Simulation summary

In3AlP2Sb2 in Fmm2; PET-MAD-S 1.6 (machine-learned potential); volume 28.6 Å³/atom
TaAg5Zn4 in P4/mmm; MACE-MPA-0 (machine-learned potential); formation energy 0.04 eV per atom
UPtGa5 in P4/mmm; DFT (LDA) (remark: doubtful); maximum atom-resolved spin moment 0.538 μ_B; vs experiment: ordered moment 0.24 μB (for U, neutron diffraction)
Cu2CdSiSe2Te2 in Fmm2, -2.25% biaxial strain in the (100) plane, other dimensions held; DFT-r2SCAN; calculated band-gap energy 0.61 eV
PtS in P42/m, +0.75% shear strain between [100] and [001]; GFN1-xTB (tight binding); average electron effective mass 0.48 m_0
CuPdSn6 in R-3; DFT-PBEsol; formation energy -0.10 eV per atom
CaBi2TiO6 in R3, at 8 GPa; DFT-PBEsol; strong optical absorption onset E_onset at 10 μm⁻¹ 2.861 eV; power reflection coefficient at 589 nm 23.86 %; refractive index at a wavelength of 589 nm 2.910; optical constant k at λ = 589 nm 0.000; refractive index at a wavelength of 193 nm 2.275; optical constant k at λ = 193 nm 1.927
Sc6In2N in Fm-3m; vdW-DF-cx; formation energy -0.86 eV per atom
InGa4AlN6 in P3, -1% uniaxial strain along [0001]; DFT-PBEsol; strong optical absorption onset E_onset at 10 μm⁻¹ 3.426 eV; power reflection coefficient at 589 nm 21.18 %; refractive index at a wavelength of 589 nm 2.665; optical constant k at λ = 589 nm 0.303; refractive index at a wavelength of 193 nm 2.610; optical constant k at λ = 193 nm 1.422
Ba2LaRuO6 in R-3, +1% uniaxial strain along [0001]; DFT-r2SCAN; net magnetization 0.30 μB per atom
delafossite LaCuO2 in R-3m; DD-r2SCANH+SOC; calculated smallest valence-to-conduction band gap at the same k-point 4.542 eV
Ge4SeS3 in P1; r2SCAN-L (remark: doubtful: it includes the strain energy of another functional's geometry); energy relative to the ordered Cm structure -0.454 meV per atom